| compound | space group | system | theory | remark | mean atomic volume [Å³/atom] | experiment |
|---|---|---|---|---|---|---|
| orthorhombic Mg2SSe | Fmmm | - | r²SCAN | - | 18.9 | - |
| rhombohedral Mg2Cd3Se3Te2 | R3m | under biaxial strain of -3% in the (10-10) plane | PET-MAD-S 1.6+D3(BJ) (machine-learned potential) | - | 29.0 | - |
| cubic Rb2PdH6 | Fm-3m | under biaxial strain of +1% in the (001) plane | HSE06 | - | 17.8 | - |
| Pb4GeSi7 | P3m1 | at 2 GPa | r²SCAN | doubtful: the cell's symmetry or starting geometry may have kept it from a lower structure | 25.2 | - |
| orthorhombic Sn5S3Te2 | Immm | - | PET-MAD-S 1.6 (machine-learned potential) | - | 27.9 | - |
| tetragonal SrCu2O2 | I41/amd | under biaxial strain of +1% in the (001) plane | PBEsol | - | 14.5 | - |
| MgTi2B6 | P6/mmm | - | PBEsol | - | 8.7 | - |
| orthorhombic Ga6S2OSe6 | Imm2 | - | r²SCAN | - | 23.8 | - |
| monoclinic Ti7C2N5 | C2/m | at a pressure of 4 GPa | PBEsol | - | 9.3 | - |
| CdZnSe2 | Amm2 | - | r²SCAN | - | 22.7 | - |
| Pt2PdMn3 | P3m1 | no spin | HSE06 | - | 13.2 | - |
| antiperovskite Ba3SnO | Pm-3m | - | r²SCAN+SOC | - | 32.7 | volume 32.34 Å³/atom (diffraction) |
| orthorhombic TaIrP | Pnma | - | r²SCAN | - | 14.4 | - |
| tetragonal Ba2CuFeO3S | P4/nmm | - | r²SCAN | - | 16.6 | - |
| KCdCl2Br | P4/mmm | - | HSE06 | - | 30.1 | - |
| ZnO | I4/m | - | WC | - | 14.2 | ZnO (P63mc): volume 11.90 Å³/atom (298 K, diffraction) |
| orthorhombic Ir2InB | Cmcm | uniaxial strain ε = -0.5% along [010] | PET-OMat-S (machine-learned potential) | - | 14.0 | - |
| cubic KBaSb | F-43m | - | PET-MAD-S 1.6+D3(BJ) (machine-learned potential) | - | 45.5 | - |
| Si2CSn | Pmm2 | - | PET-OMat-S (machine-learned potential) | - | 18.2 | - |
| monoclinic BiAlB2O6 | C2 | - | SevenNet-l3i5 (machine-learned potential) | doubtful: it relaxed to a cell whose proportions differ from the given one's by over 8% | 15.2 | - |
| wurtzite GeC | - | under biaxial strain of -1.5% in the (0001) plane | PBEsol | - | 11.6 | - |
| SbGa3S4Te2 | Cm | - | PET-MAD-S 1.6 (machine-learned potential) | - | 27.8 | - |
| triclinic C4H6O2S2 | P-1 | at a pressure of 3 GPa | r²SCAN+D3(BJ) | - | 9.1 | C4H6O2S2 (P-1) at ambient pressure: volume 10.92 Å³/atom (153 K, diffraction) |
| tetragonal InBiSb2O8 | I-4 | - | r²SCAN | - | 12.7 | - |